Simulation summary

Calculations on PdNiGe [#129] with MS-PBEl yield an average DOS within approximately ±0.2 eV of the Fermi level of 0.163 states/eV per atom.
Calculations on L12 Mn3Ge [#221] with HISS yield an average DOS within approximately ±0.2 eV of the Fermi level of 0.433 states/eV per atom, a near-E_F spin polarization of -48.53 % and a largest single-site spin moment (m_max) of 4.542 Bohr magnetons. When it is measured, the ordered moment is 0.87 μB (powder, for Mn, saturation magnetisation per Mn).
Calculations on inverse Heusler Mn2RuSn with optPBE-vdW yield an average DOS within approximately ±0.2 eV of the Fermi level of 1.196 states/eV per atom, a mean carrier speed at the Fermi energy of 1.784 10⁵ m/s, a near-E_F spin polarization of -49.08 % and a largest single-site spin moment (m_max) of 3.331 Bohr magnetons.
Calculations on PdZn [C2/m] with r2SCAN+D3(BJ) yield an average DOS within approximately ±0.2 eV of the Fermi level of 0.253 states/eV per atom and a mean carrier speed at the Fermi energy of 9.484 10⁵ m/s.
Calculations on Sc3Zn2Ga [#164] (under biaxial strain of -1.6% in the (0001) plane) with HSEsol+SOC yield an average DOS within approximately ±0.2 eV of the Fermi level of 0.493 states/eV per atom, an elastic strain energy of 6.611 meV per atom and a mean in-plane stress (negative in compression) of -3.870 GPa.
Calculations on MnNi5 [#65] (constrained to the TaNi5 lattice) with OFR2 yield an average DOS within approximately ±0.2 eV of the Fermi level of 0.864 states/eV per atom, a near-E_F spin polarization of -52.45 % and a largest single-site spin moment (m_max) of 3.510 Bohr magnetons.
Calculations on TaRh2Al3 [#123] with HSE06 hybrid DFT yield an average DOS within approximately ±0.2 eV of the Fermi level of 0.268 states/eV per atom.
Calculations on Hf2PdH2 [#139] with r2SCAN meta-GGA yield an average DOS within approximately ±0.2 eV of the Fermi level of 0.646 states/eV per atom, a ħω_p (directional average) of 5.114 eV, an in-plane Drude plasma frequency of 5.226 eV, an intraband plasma frequency ω_p (E ∥ c) of 4.881 eV, a product of resistivity and electron mean free path, averaged over directions of 8.412 10⁻¹⁶ Ω m² and a ρλ figure of merit for basal-plane transport of 8.105 10⁻¹⁶ Ω m².